Computed values

formula; space group; system; theory; remark; result; measured
alpha-Zr; P63/mmc; -; PBEsol; -; "elastic tensor component C13 72.41 GPa; elastic tensor component C33 172.5 GPa; elastic tensor component C44 22.56 GPa; isotropic Poisson ratio (VRH) 0.355; longitudinal sound velocity v_l (polycrystalline) 4.576 km/s; polycrystalline shear wave velocity 2.169 km/s"; C13 64.8 GPa (α, single crystal, 73 K), C33 166 GPa (experimental value quoted from Landolt-Börnstein), C44 33.4 GPa (experimental value quoted from Landolt-Börnstein), Poisson's ratio 0.33 (hcp, polycrystal, 97.6% purity, textured), longitudinal speed of sound 4650 m/s (hexagonal, 298 K), transverse speed of sound 2.261 km/s
Ga2InP3; I-4m2, #119; -; PET-OMat-S (machine-learned potential); -; "mean κ_lat (T = 300 K) 43.91 W/(m·K); lattice thermal conductivity perpendicular to the c axis at 300 K 49.66 W/(m·K); average lattice thermal conductivity of the isotopically pure crystal at 300 K 45.66 W/(m·K)"; -
GaBPSb; P3m1; -; LAK; -; average volume per atom 20.0 Å^3/atom; -
β-cristobalite SiO2; I-42d, #122; (001)-plane biaxial strain: -3%; BKS (force field); doubtful; "E(ε) − E(0) 1.989 meV per atom; average in-plane normal stress (+ tensile, − compressive) -0.533 GPa"; -